Simulation summary

Task: estimate the PET-MAD-S 1.6 (machine-learned potential) result for Al8C3Si3 [Cm, No. 8].
Answer: formation energy 0.12 eV/atom

Q: What does SevenNet-0 (machine-learned potential) give for clinocervantite (SbO2)?
A: The formation energy is -1.41 eV/atom.
Measurements on Sb2O4 (cervantite, Pna21) find a formation enthalpy of -907.5 kJ/mol (298.15 K).

Q: What does PW91 give for Sn2Mg3SiN6 [P31m, No. 157] (remark: doubtful: it includes the strain energy of another functional's geometry)?
A: The formation energy is -0.50 eV/atom.

Task: estimate the PBEsol result for AlB3N2P2 [Cm].
Answer: formation energy -0.51 eV/atom

Task: estimate the LAK result for SnPt2Mn2Sb [R3m, No. 160] (remark: doubtful: it includes the strain energy of another functional's geometry).
Answer: formation energy -0.57 eV/atom

Q: What does PBEsol give for Co2Pt3Ni [C2/m]?
A: The formation energy is -0.03 eV/atom.

Q: What does MACE-MPA-0+D3(BJ) (machine-learned potential) give for a nanosheet of Bi2Sb2Se3Te3 [Pm, No. 6] (1-layer slab)?
A: The formation energy is -0.19 eV/atom.

Q: What does LAK give for ZrSiC2 [R3m, No. 160] (remark: doubtful: it includes the strain energy of another functional's geometry)?
A: The formation energy is -0.04 eV/atom.

Q: What does AM05 give for Ti3SrBa2O9 [Amm2, No. 38] (remark: doubtful: it includes the strain energy of another functional's geometry)?
A: The formation energy is -3.11 eV/atom.

Task: estimate the PBE result for a nanosheet of Mo3Te4Se2.
Answer: formation energy -0.40 eV/atom

Q: What does r²SCAN give for SnGeSiN4 [Pm, No. 6] (remark: doubtful: it includes the strain energy of another functional's geometry)?
A: The formation energy is -0.27 eV/atom.

Q: What does LAK give for TiHfSr2O6 [P4/mbm, No. 127] (remark: doubtful: it includes the strain energy of another functional's geometry)?
A: The formation energy is -3.63 eV/atom.

Q: What does PBEsol give for CdBiS2I [C2/m]?
A: The formation energy is -0.54 eV/atom.

Task: estimate the PBEsol result for cubic SnNb3.
Answer: formation energy -0.22 eV/atom
Experimentally, NbSn0.3333 (alloy, Pm-3n) has a formation enthalpy of -21.59 kJ/mol (298 K, Knudsen effusion mass spectrometry at high temperature).

Task: estimate the r²SCAN result for Al2GaIn2As5 [R3m, No. 160].
Answer: formation energy -0.47 eV/atom

Task: estimate the PBEsol result for Li4SiCPN3 [Amm2, No. 38].
Answer: formation energy -0.36 eV/atom

Q: What does PBEsol give for Pd2CaAs2 [I4/mmm, No. 139]?
A: The formation energy is -0.75 eV/atom.

Q: What does LDA give for a sheet of Sc2Ge2S5 [P-3m1] (1 layer) (remark: doubtful: it includes the strain energy of another functional's geometry)?
A: The formation energy is -1.24 eV/atom.

Task: estimate the PBEsol result for Zn2SSe [P3m1, No. 156].
Answer: formation energy -0.73 eV/atom

Q: What does PBE give for In3Al2BP3Sb3 [P31m] (remark: doubtful: it includes the strain energy of another functional's geometry)?
A: The formation energy is -0.12 eV/atom.

Q: What does PBEsol give for InAgCs2Br5Cl [I4mm, No. 107]?
A: The formation energy is -1.31 eV/atom.

Task: estimate the LAK result for Co2PdPtSi2Ge2 [Pm, No. 6] (remark: doubtful: it includes the strain energy of another functional's geometry).
Answer: formation energy -0.21 eV/atom

Q: What does MACE-MPA-0 (machine-learned potential) give for Mg2HfGeO6 [Cm] (remark: doubtful: it relaxed to a cell whose proportions differ from the given one's by over 8%)?
A: The formation energy is -2.71 eV/atom.

Q: What does PBE give for MgBe2Pb2S5 [C2/m, No. 12]?
A: The formation energy is -0.67 eV/atom.